r2SCAN+rVV10 predicts that monoclinic AgCoLa2 [P21/m] has a site magnetic moment (max.) of 1.10 μB, a magnetization of 0.00 T, an absolute DOS spin polarization at E_F of 0.00 % and a ferromagnetic stabilization energy relative to the lowest competing magnetic order of -33 meV per magnetic atom.
r2SCAN+U gives monoclinic BBiNi2O10P2 [P21/m] a site magnetic moment (max.) of 1.73 μB, a magnetization of 0.00 T and a ferromagnetic stabilization energy relative to the lowest competing magnetic order of -2 meV per magnetic atom.
r2SCANh gives monoclinic BaO9V4 [P2/c] (remark: the magnetic order is undecided) a site magnetic moment (max.) of 0.79 μB and a magnetization of 0.00 T.
r2SCAN meta-GGA gives cubic MnPd7 [Fm-3m] a site magnetic moment (max.) of 4.27 μB, a magnetization of 0.63 T, an absolute DOS spin polarization at E_F of 56 % and a ferromagnetic stabilization energy relative to the lowest competing magnetic order of 24 meV per magnetic atom.
r2SCAN meta-GGA predicts that tetragonal CrGeO4 [I41md] has a site magnetic moment (max.) of 1.78 μB, a magnetization of 0.41 T and a ferromagnetic stabilization energy relative to the lowest competing magnetic order of 30 meV per magnetic atom.
r2SCAN+U gives crednerite CuMnO2 a site magnetic moment (max.) of 3.36 μB, a magnetization of 0.00 T and a ferromagnetic stabilization energy relative to the lowest competing magnetic order of -31 meV per magnetic atom. Experiment gives it an ordered moment of 3.03 μB (for Mn, roughly, at 4 K, by neutron diffraction, on a powder).
r2SCAN+U gives MgV4O10 [Amm2] a site magnetic moment (max.) of 0.70 μB, a magnetization of 0.00 T and a ferromagnetic stabilization energy relative to the lowest competing magnetic order of -7 meV per magnetic atom.
r2SCAN meta-GGA gives trigonal NiO9Os2Sr3 [P-3m1] a site magnetic moment (max.) of 1.71 μB, a magnetization of 0.00 T and a ferromagnetic stabilization energy relative to the lowest competing magnetic order of -150 meV per magnetic atom.
r2SCAN meta-GGA gives rhombohedral CrDy3O6 [R-3] (remark: 4f moments left out; the magnetic order is undecided) a site magnetic moment (max.) of 2.49 μB, a magnetization of 0.00 T and a ferromagnetic stabilization energy relative to the lowest competing magnetic order of 0.0 meV per magnetic atom.
r2SCAN meta-GGA gives monoclinic Au5Mn2 [C2/m] a site magnetic moment (max.) of 4.28 μB, a magnetization of 0.00 T, an absolute DOS spin polarization at E_F of 0.00 % and a ferromagnetic stabilization energy relative to the lowest competing magnetic order of -21 meV per magnetic atom.
r2SCAN meta-GGA gives cubic NaSr7 [Fm-3m] a site magnetic moment (max.) of 0.08 μB, a magnetization of 0.04 T, an absolute DOS spin polarization at E_F of 12 % and a ferromagnetic stabilization energy relative to the lowest competing magnetic order of 11 meV per magnetic atom.
r2SCAN+U predicts that monoclinic Ca2NiO6Te [P21/c] has a site magnetic moment (max.) of 1.71 μB, a magnetization of 0.00 T and a ferromagnetic stabilization energy relative to the lowest competing magnetic order of -5 meV per magnetic atom.
r2SCAN meta-GGA predicts that tetragonal B4GdRh4 [P42/nmc] (remark: the magnetic order is undecided) has a site magnetic moment (max.) of 7.02 μB, a magnetization of 0.80 T, an absolute DOS spin polarization at E_F of 1 % and a ferromagnetic stabilization energy relative to the lowest competing magnetic order of 0.0 meV per magnetic atom.
r2SCAN meta-GGA gives tetragonal NiRhSc4 [I422] a site magnetic moment (max.) of 0.19 μB, a magnetization of 0.14 T, an absolute DOS spin polarization at E_F of 40 % and a ferromagnetic stabilization energy relative to the lowest competing magnetic order of 5 meV per magnetic atom.
r2SCAN+U gives triclinic As6Ba2Cu7O24 [P-1] a site magnetic moment (max.) of 0.74 μB, a magnetization of 0.02 T and a ferromagnetic stabilization energy relative to the lowest competing magnetic order of -8 meV per magnetic atom.
r2SCAN+U predicts that triclinic F2FeO8P2V [P-1] has a site magnetic moment (max.) of 4.06 μB, a magnetization of 0.00 T and a ferromagnetic stabilization energy relative to the lowest competing magnetic order of -8 meV per magnetic atom.